crystal	symmetry	system	observed	functional	result
HfZn₃	Pm-3m, no. 221	-	-	r2SCAN+rVV10	computed band gap 0.0 eV
AlLiLu₄Se₈	F-43m, no. 216	(110) biaxial strain, ε_∥ = +2.4%, ε_⊥ = 0	-	DFT-PBE	hole mass (harmonic mean over directions) 0.386 m_e
ordered Sn₀.₂₅Ge₀.₆₂₅Si₀.₁₂₅	P3m1, no. 156	strained +1.2% in shear between [0001] and [11-20]	-	DFT-PBEsol	density of states within about 0.2 eV of the Fermi level 0.120 states/eV per atom; energy relative to the unstrained cell 0.338 meV/atom; shear stress 0.364 GPa
rock-salt HRb	-	(001) biaxial strain, ε_∥ = -3%, ε_⊥ = 0	-	DFT-PBEsol	mean electron mass 0.45 m_e
ordered NiCl₁.₅Br₀.₅	C2/m, no. 12	+1% isotropic strain within the (001) plane	-	rev-vdW-DF2	hole mass (harmonic mean over directions) 1.095 m_e; largest spin moment on one atom 1.428 μB; energy relative to the unstrained cell 1.124 meV/atom; mean in-plane stress, positive in tension 1.101 GPa
AlNbO₄	P2₁/c, no. 14	pressurized to 9 GPa	-	DFT-r2SCAN	hole mass (harmonic mean over directions) 1.611 m_e
CsF₄LiZn	P4/mmm, no. 123	-	-	PET-OMat-S (machine-learned potential)	volume 17 Å³/atom
Br₂Mn	-	2D form, under an in-plane biaxial strain of +1%	-	r2SCAN0	ionization energy 8.1 eV
NbO₅Ta	C2/m, no. 12	-2.4% uniaxial deformation along [010]	-	SevenNet-l3i5+D3(BJ) (machine-learned potential)	volume 14 Å³/atom
smithsonite (CO₃Zn)	R-3c, no. 167	-	-	DFT-PBEsol	mean electron mass 0.67 m_e
Ag₂AlLi	P4/mmm, no. 123	+0.5% isotropic strain within the (001) plane	-	DFT-PBE	density of states within about 0.2 eV of the Fermi level 0.254 states/eV per atom; mean Fermi velocity 12.09 10⁵ m/s; energy relative to the unstrained cell 0.164 meV/atom; mean in-plane stress, positive in tension 0.597 GPa
double perovskite NiO₆Sr₂W	I4/m, no. 87	-	ordered moment 1.9 μB (tetragonal B-site ordered double perovskite, for Ni, 1.5 K, neutron powder diffraction)	BLYP	largest spin moment on one atom 1.555 μB